With PBE0, we obtain for a 2D form of NiO₈ICl [R3] (2L) (remark: doubtful) a CBM depth below vacuum of 6.26 eV.

Calculations on a (112̄0)-oriented BaAgAs surface [P6₃/mmc] (9.0 Å thick film) with PBE0@PBE yield a CBM depth below vacuum of 2.50 eV.

With DFT (PBEsol), we obtain for a (112̄0)-oriented InAlSbAs surface [P3m1] (19.7 Å thick film) a calculated band gap of 0.36 eV.

With MACE-MPA-0 (machine-learned potential), we obtain for the (010) surface of TaTiSi2 [Cmmm] (11.1 Å film) a surface formation energy of 1.27 J/m2.

With DFT (PBE), we obtain for the (11-20) surface of InAl2Sb3 [P3m1] (6.6 Å film) (remark: doubtful: it includes the strain energy of another functional's geometry) a surface formation energy of 0.46 J/m2.

With DFT (PBE), we obtain for a film, in (112̄0) orientation, of HgIn (approximately 7 Å thick, with Tl on the outermost Hg sites) an average nearest-neighbour interatomic distance of 3.061 Å, an out-of-plane distance between the outermost atoms of 5.636 Å and a substituent–host nearest-neighbor distance in the film of 3.124 Å.

Calculations on a 2D form of HfZrSeS₃ with PET-MAD-S 1.6+D3(BJ) (machine-learned potential) yield a ΔE_mix vs. isostructural 2D HfZrS₄ and 2D HfZrSe₄ of 2.536 meV/atom.

Calculations on a (112̄0)-oriented HfZrTiN₃ surface [P3m1] (4.7 Å thick film) with SevenNet-0 (machine-learned potential) yield a surface formation energy of 2.37 J/m2.

Calculations on Sn5Si4C3 [Cm] with DFT (LDA) yield a calculated band gap of 0.00 eV.

Measurements on CaO (Fm-3m) find a mean surface energy of 1.31 J/m² (heat of solution). With MACE-MPA-0 (machine-learned potential), we obtain for a (0 0 1)-oriented surface of CaO (quicklime) (19.4 Å thick film) a surface formation energy of 0.68 J/m2.

Calculations on neutral Inᵢ in InAs (indium arsenide) [P3m1] (arsenic-rich, 36 atoms/cell) with DFT (PBEsol) (remark: doubtful) yield a formation enthalpy of 1.95 eV.

Calculations on Mg₂CdZn₂S₅ [R3m] with r2SCAN+SOC yield a calculated band gap of 2.34 eV.

With DFT (PBE), we obtain for CdMnS₂ [Pmn2₁] a lowest ω_opt(Γ) (< 0 if imaginary) of 46.13 cm-1.

With HSE06+D3(BJ), we obtain for Sn(Ga) in a sheet of GaSe (gallium selenide) (1/18 substitution) a valence band maximum below the vacuum level of 4.00 eV.

Calculations on ordered Sn₀.₇₅Ge₀.₂₅ [P4̄m2] with GFN1-xTB (tight binding) yield a volume of 31.0 A^3/atom.

Measurements on MoSSe (P3m1) find an optical gap of 1.68 eV (film, 1 layer, photoluminescence). Calculations on MoSSe [P1̄] with PBE0 yield a calculated maximum gap around the Fermi energy of 2.023 eV and a calculated energy separation between the highest filled and lowest empty states of 2.023 eV.

With rSCAN, we obtain for Ge(Al) (site 2 of 2) in InGaAl₂N₄ [Pm] (1/8 substitution) a calculated maximum gap around the Fermi energy of 1.694 eV and a calculated energy separation between the highest filled and lowest empty states of 0.000 eV.

With DFT (PBE), we obtain for a sheet of HfZrSeS5 a CBM depth below vacuum of 4.75 eV.

Experimentally, bulk Bi2Te2Se (kawazulite, rhombohedral tetradymite-type, R-3m) has a band gap of 0.3 eV (single crystal, 295 K, infrared reflectance with Kramers-Kronig analysis). Calculations on a 2D form of kawazulite (Bi₂Te₂Se) (2L) with DFT (r2SCAN) yield a calculated band gap of 0.82 eV.

When bulk CaSe (NaCl type, Fm-3m) is measured, the band gap is 3.85 eV (single crystal, 2 K, indirect, X conduction band to Γ valence band). Calculations on a (0 0 1)-oriented rock-salt calcium selenide surface [Fm3̄m] (17.9 Å thick film) with DFT (PBE) yield a calculated band gap of 2.16 eV.

Measurements on HfGeO4 (I41/a) find a = 4.862 Å (scheelite, X-ray diffraction). With DFT (PBEsol), we obtain for scheelite hafnium germanate a unit-cell parameter a of 4.843 Å, a unit-cell parameter c of 10.44 Å, a theoretical density of 8.551 g/cm³ and a mean Hf–neighbor distance (8 nearest neighbors) of 2.176 Å.

Calculations on neutral Va(Mo) in HfMoN₂ [P6̄m2] (36-atom cell, μi = μi(pure element)) with DFT (PBE) yield a formation enthalpy of -0.83 eV.

Calculations on a (112̄0)-oriented surface of Ga₂O₃ (gallium(III) oxide) [R3̄] (5.1 Å thick film) with DFT (PBE) yield a surface formation energy of 0.96 J/m2.

With HSE06@PBE, we obtain for a (112̄0)-oriented ordered AlP₀.₅Sb₀.₅ surface [P3m1] (6.1 Å thick film) a calculated band gap of 1.20 eV.